Calculated properties

Calculations on TiTcB2 (space group No. 62) with r²SCAN yield a modulus of rigidity (G) of 123 GPa and a Young's modulus (Y) of 319 GPa.
Calculations on 3R-MoS2 (space group No. 160) with r²SCAN+rVV10 yield a modulus of rigidity (G) of 39 GPa and a Young's modulus (Y) of 96 GPa. When MoS2 (phase not stated) is measured, the Young's modulus is 270 GPa (2D material).
Calculations on Na2ZnPtO4 (space group P2/c) with r²SCAN yield a modulus of rigidity (G) of 65 GPa and a Young's modulus (Y) of 165 GPa.
Calculations on Ba2Ti2O5 (space group P4/mmm) with r²SCAN yield a modulus of rigidity (G) of 84 GPa and a Young's modulus (Y) of 208 GPa.
Calculations on CuCo2S4 (space group Fd-3m) with r²SCAN yield a modulus of rigidity (G) of 49 GPa and a Young's modulus (Y) of 129 GPa.
Calculations on Mg6GaGe2 (space group No. 71) with GGA-PBEsol yield a modulus of rigidity (G) of 35 GPa and a Young's modulus (Y) of 85 GPa.
With r²SCAN+rVV10, we obtain for GaSI (space group I41/a) a modulus of rigidity (G) of 9 GPa and a Young's modulus (Y) of 23 GPa.
Calculations on KLi2As (space group No. 59) with r²SCAN yield a modulus of rigidity (G) of 14 GPa and a Young's modulus (Y) of 35 GPa.
With r²SCAN, we obtain for Mg2ZnTe3 (space group No. 36) a modulus of rigidity (G) of 16 GPa and a Young's modulus (Y) of 42 GPa.
Calculations on Sc4P3S (space group No. 65) with r²SCAN yield a modulus of rigidity (G) of 74 GPa and a Young's modulus (Y) of 179 GPa.
Calculations on Hf2Si (space group No. 140) with GGA-PBEsol yield a modulus of rigidity (G) of 105 GPa and a Young's modulus (Y) of 255 GPa.
Calculations on Ba4Ir3O10 (space group No. 64) with r²SCAN yield a modulus of rigidity (G) of 48 GPa and a Young's modulus (Y) of 126 GPa.
With GGA-PBEsol, we obtain for Sc3Co2Ge3 (space group No. 63) a modulus of rigidity (G) of 59 GPa and a Young's modulus (Y) of 153 GPa.
Calculations on B-Nb2O5 (space group No. 15) with r²SCAN yield a modulus of rigidity (G) of 64 GPa and a Young's modulus (Y) of 162 GPa. In the lab, Nb2O5 (P2/m) shows a shear modulus of 58.5 GPa (polycrystal, 295 K, sonic resonance). In the lab, Nb2O5 (phase not stated) shows a Young's modulus of 180 GPa (298 K).
Calculations on Dy3MgMn4Si4 (space group No. 99) with r²SCAN yield a modulus of rigidity (G) of 53 GPa and a Young's modulus (Y) of 131 GPa.
With r²SCAN+U, we obtain for ZnFeRhO4 (space group Imma) a modulus of rigidity (G) of 62 GPa and a Young's modulus (Y) of 167 GPa.
Calculations on BaMg5As4 (space group No. 164) with r²SCAN yield a modulus of rigidity (G) of 28 GPa and a Young's modulus (Y) of 71 GPa.
Calculations on RbSn2Sb2 (space group No. 12) with r²SCAN+rVV10 yield a modulus of rigidity (G) of 17 GPa and a Young's modulus (Y) of 44 GPa.
Calculations on Ti3ON (space group No. 44) with r²SCAN yield a modulus of rigidity (G) of 91 GPa and a Young's modulus (Y) of 238 GPa.
Calculations on GdPt2In7 (space group I4/mmm) with r²SCAN yield a modulus of rigidity (G) of 40 GPa and a Young's modulus (Y) of 103 GPa.
Calculations on Y3AsSe2 (space group Immm) with r²SCAN yield a modulus of rigidity (G) of 48 GPa and a Young's modulus (Y) of 121 GPa.
With r²SCAN+rVV10, we obtain for α-Hf2O(PO4)2 (space group No. 12) a modulus of rigidity (G) of 56 GPa and a Young's modulus (Y) of 138 GPa.
With r²SCAN, we obtain for ZrTe2O8 (space group No. 15) a modulus of rigidity (G) of 89 GPa and a Young's modulus (Y) of 223 GPa.
Calculations on LiAgGa (space group P-6m2) with r²SCAN yield a modulus of rigidity (G) of 26 GPa and a Young's modulus (Y) of 68 GPa.